Simulation summary

1. monoclinic magnesium metagermanate (MgGeO3) (C2/m, #12), +3% (001) biaxial strain, out-of-plane dimension fixed: PBEsol calculated band gap 2.34 eV [measured: unstrained MgGeO3 (Pbca): optical gap = 5.68 eV (polycrystal, 295 K, diffuse reflectance)]